compound & space group & system & experiment & method & result \\
\hline
Sr4RuO6 & R-3c & - & - & r2SCAN & E$_f$ -2.59 eV atom⁻¹ \\
orthorhombic NiO$_2$ & Pnnm, No. 58 & - & - & r2SCAN+rVV10 & magnetization M 0.00 Bohr magnetons per atom \\
KBaAlMoO6 & F-43m & - & - & TASK & calculated E$_g$,dir^TASK − E$_g$,fund^TASK 0.05 eV \\
Ge4Ir4O5 & P-1 & - & - & r2SCAN & calculated bandgap energy 0.00 eV \\
monoclinic RhAuSn$_2$ & C2/m, No. 12 & - & - & r2SCAN & volume 20.6 Å3/atom \\
monoclinic Ta$_2$O$_5$ & C2/m, No. 12 & - & Ta2O5 (phase not stated): cohesive energy 7.16 eV per atom (atomization enthalpy at 298 K, from measured heats, thermochemical cycle); Ta2O5 (α, tetragonal): density 8.37 g/cm³ & r2SCAN & density ρ 7.59 g/cm^3; decomposition energy ΔE$_d$ (compound minus competing phases) 14 meV/atom; atomisation energy per atom 7.38 eV atom⁻¹ \\
Rb4InHf2ZrSbO12 & P3m1 & - & - & r2SCAN & density ρ 6.74 g/cm^3; decomposition energy ΔE$_d$ (compound minus competing phases) 11 meV/atom \\
Ti2ZnN & P63/mmc & - & - & r2SCAN & calculated bandgap energy 0.00 eV \\
hexagonal Mo$_2$ZnN & P6$_3$/mmc, No. 194 & (10$\bar{1}$0) surface plane & - & PBEsol & surface energy γ 2.16 J/m^2 \\
Ag2MgSn2Cl8 & C2/m & - & - & r2SCAN+rVV10 & volume 25.4 Å3/atom \\
rhombohedral CsNa$_2$P$_{11}$ & R32, No. 155 & start: r²SCAN & - & GW (G0W0 from r2SCAN) & calculated bandgap energy 3.19 eV \\
ScCo2 & P63/mmc & no spin & ScCo2 (Fd-3m): formation enthalpy -97.5 kJ/mol (give or take 0.022, by direct synthesis calorimetry) & r2SCAN & E$_f$ -0.12 eV atom⁻¹ \\
cubic Co$_6$Sn$_2$B & Fm$\bar{3}$m, No. 225 & - & - & r2SCAN & magnetization M 0.00 Bohr magnetons per atom \\
bixbyite-type Fe$_2$O$_3$ & - & - & Fe2O3 (R-3c): volume 10.06 Å³/atom (diffraction) & HSE06 & volume 10.3 Å3/atom \\
cubic K$_3$BiO$_3$ & I$\bar{4}$3m, No. 217 & - & - & r2SCAN & volume 21.8 Å3/atom \\
orthorhombic CdSiAs$_2$ & Pna2$_1$, No. 33 & - & CdSiAs2 (chalcopyrite, I-42d): density 5.12 g/cm³ (298 K, X-ray) & r2SCAN & density ρ 5.03 g/cm^3; decomposition energy ΔE$_d$ (compound minus competing phases) -45 meV/atom; atomisation energy per atom 3.06 eV atom⁻¹ \\
Pt2GaSb & Pmmn & (001) surface & - & learned potential, on a structure that it relaxed and DFT didn't & E$_{ads}$(O) from an ML potential on its own relaxed geometry without DFT relaxation 1.89 eV; OH adsorption energy from a machine learning potential (structure relaxed with that potential, not DFT) 0.31 eV; E$_{ads}$(O) − E$_{ads}$(OH) (ML potential energies and geometry, not DFT-relaxed) 1.58 eV \\
CuLa3Se3Sn & Cc & neutral Cu-site vacancy & - & r2SCAN & total magnetic moment difference (cell with one vacancy minus perfect cell) 0.98 μ_B \\
rhombohedral NaZr$_8$TaC$_8$Bi$_2$ & R$\bar{3}$m, No. 166 & He interstitial (He$_{i}$) & - & r2SCAN & E$_{bind}$ (single He interstitial) -0.76 eV; volume change on inserting one He atom 3.9 Å³; change in total cell magnetisation on addition of one helium atom 0.00 μ_B \\
tetragonal Ba$_5$Ge$_3$O & P4/ncc, No. 130 & (100) surface plane & - & r2SCAN+rVV10 & E$_{vac}$ − E$_F$ 1.92 eV \\
monoclinic BaSb$_2$ & P2$_1$/m, No. 11 & - & - & r2SCAN & incompressibility 31 GPa \\
orthorhombic KBa$_7$Ni$_9$Ru$_3$Zn$_4$GeAs$_{15}$ & Pmm2, No. 25 & - & - & r2SCAN & magnetization M 0.02 Bohr magnetons per atom \\
K2BaLa2Ti4O13 & I4/mmm & - & - & r2SCAN & magnetization M 0.00 Bohr magnetons per atom \\
monoclinic K$_2$CaZrTe$_4$ & P2/m, No. 10 & - & - & HSE06 & calculated smallest valence-to-conduction band separation at the same k-point 0.79 eV; calculated electronic band gap E$_g$ with SOC included 0.56 eV \\